First-principles data

Formula  Method  Spin contribution to the Cr magnetic moment [μ_B]  observed
CaTi2O4-type MgCr2O4  r²SCAN+D4  2.33  MgCr2O4 (I41/amd): ordered moment = 1.63 μB (for Cr, neutron powder diffraction)
marcasite CrSb2  PBE+U  3.82  ordered moment = 1.9 μB (orthorhombic marcasite, for Cr, neutron diffraction)